Calculated properties

Compound & Symmetry & Method & Theoretical E$_{gap}$ [eV] & lab value \\
\hline
Pb$_6$S$_{10}$Sn$_3$ & I$\bar{4}$m2 & r2SCAN & 0.00 & - \\
CsIClF3 & Immm & HSE06 & 3.60 & - \\
lithium tetrachlorocuprate & C2/m & HSE06 & 2.98 & - \\
MgMoO$_6$Se & P2$_1$ & HSE06 & 4.61 & - \\
Li$_2$MgSe$_4$Si & I$\bar{4}$ & an optimally tuned hybrid with spin-orbit coupling & 4.77 & - \\
eskolaite (chromium(III) oxide) & - & HSE06 & 4.53 & band gap = 3.5 eV (eskolaite) \\
silicon dioxide & Pmc2$_1$ & r2SCAN & 6.41 & SiO2 (quartz, P3121): band gap = 9.0 eV (approximate) \\
sodium hexafluorophosphate & R$\bar{3}$m & HSE06 & 9.48 & - \\
AgF$_4$Lu & P3 & DD-r2SCANH with spin-orbit coupling & 6.61 & - \\
MgSe$_2$Sr & R$\bar{3}$m & r2SCAN & 2.81 & - \\
KO$_3$Se & P321 & HSE06 & 3.56 & - \\
calcium nitride bromide & R$\bar{3}$m & HSE06 & 3.52 & - \\
Cs$_3$F$_7$Ti & P4/mbm & r2SCAN & 3.61 & - \\
Ba2Al6S11 & P1 & HSEsol & 3.66 & - \\
PbFCl-type strontium chlorofluoride & - & HSE06+D3 & 7.30 & - \\
C$_2$Fe$_3$Mn$_4$Zn & P4/mmm & r2SCAN & 0.00 & - \\
BMnNaO$_3$ & C2/c & r2SCAN+U & 3.36 & - \\
As$_2$Ba$_2$Cd & Cmc2$_1$ & HSE06 & 1.03 & - \\
Ni$_2$OsRe$_2$W & Pmma & r2SCAN & 0.00 & - \\
CaF$_3$Li & R3c & HSE06 & 9.67 & - \\
LuAgOSe & Ibca & r2SCAN+rVV10 & 1.98 & - \\
Zr4I5Br3 & Pm & HSEsol & 0.81 & - \\
cadmium germanium phosphide chalcopyrite & - & r2SCAN+D4 & 1.32 & band gap = 1.72 eV (chalcopyrite) \\
CaFe$_2$O$_5$ & C2/c & r2SCAN & 0.36 & - \\
N$_2$SrZn$_2$ & P$\bar{3}$m1 & HSE06 with spin-orbit coupling & 1.65 & band gap = 1.6 eV (powder) \\
AsP$_3$Tc & P$\bar{1}$ & HSE06 & 1.10 & - \\
SrAlSbTe4 & P63mc & r2SCAN & 0.90 & - \\
KNaS$_4$Tl$_2$ & P4/mcc & HSE06 & 2.20 & - \\
diphosphorus tetrabromide & P$\bar{1}$ & HSE06 & 2.99 & - \\
BBaF$_3$O & P2$_1$ & PBE & 6.73 & - \\
K4PdPtTe4 & Pmmm & HSE06 & 0.99 & - \\
CaF$_4$Tl$_2$ & Pbam & r2SCAN & 2.80 & - \\